First-principles data

* KUO3 [Pm-3m]: SevenNet-l3i5 (machine-learned potential) average volume per atom 16 Å³/atom
* Ti3S5Te [P31m], on the lattice of Hf3S5Te: rev-vdW-DF2 calculated VBM–CBM gap 0.2 eV
* orthorhombic Ge6 Si5 Ta1 [C222]: PBEsol ΔE_f 0.3 eV/atom
* tetragonal Fe7InN2 (iron indium nitride) [P4/mmm]: WC average volume per atom 11 Å³/atom
* tetragonal HoSe (holmium selenide) [I4/mmm], +2% uniaxial strain parallel to [100]: PET-OMat-S (machine-learned potential) average volume per atom 24 Å³/atom; vs measured: unstrained HoSe (Fm-3m): volume = 22.91 Å³/atom (diffraction)
* triclinic C36H30O6 [P-1]: rVV10 (remark: doubtful: the cell isn't fully relaxed) average volume per atom 9 Å³/atom
* rhombohedral Al4 Bi1 Ga1 P4 [R3m]: GFN1-xTB (tight binding) average volume per atom 24 Å³/atom
* BeZn5S5Se [P3m1]: PET-OMAD-S (machine-learned potential) elastic constant C44 30.21 GPa, Hill-averaged Poisson ratio 0.300, longitudinal wave speed c_L in a polycrystal 5.401 km/s, polycrystalline shear wave velocity 2.887 km/s, θ_D from elastic constants 360.4 K
* hexagonal Ge3 Pt7 Si1 [P-6m2]: r²SCAN (remark: doubtful: it relaxed to a cell whose proportions differ from the given one's by over 8%) average volume per atom 16 Å³/atom
* Cs2AgBiBr6 [Fm-3m], +2.4% biaxial strain in the (001) plane: SCAN m_e* 0.29 m_e
* PbO [P63mc]: SevenNet-0 (machine-learned potential) (remark: doubtful: it includes the strain energy of another functional's geometry) ΔE_f -1.0 eV/atom; vs measured: PbO (β (yellow)): formation enthalpy = -51.94 kcal/mol (298 K)
* monoclinic Ba-In-Bi compound Ba3In2Bi4 [C2/m], +1% uniaxial strain parallel to [001]: r²SCAN calculated VBM–CBM gap 0.0 eV
* orthorhombic Bi2 Na2 O2 S1 Se1 [Cmm2], Cmm2-type ordering: r²SCAN ΔE_f -1.1 eV/atom
* rhombohedral N5 Si1 Zr4 [R-3m]: PET-OMat-S (machine-learned potential) elastic constant C44 156.7 GPa, Hill-averaged Poisson ratio 0.268, longitudinal wave speed c_L in a polycrystal 7.641 km/s, polycrystalline shear wave velocity 4.305 km/s, θ_D from elastic constants 634.3 K
* hexagonal SrLiP (strontium lithium phosphide) [P6_3/mmc]: MACE-MPA-0 (machine-learned potential) ΔE_f -1.0 eV/atom
* AgCu7 [Fm-3m]: WC density of states within about 0.2 eV of the Fermi energy 0.304 states/eV per atom, isotropic shear modulus μ (Hill approximation) 55.15 GPa, modulus of elasticity (Hill average) 148.2 GPa, elastic constant C11 190.6 GPa, elastic constant C12 141.5 GPa, elastic constant C44 93.97 GPa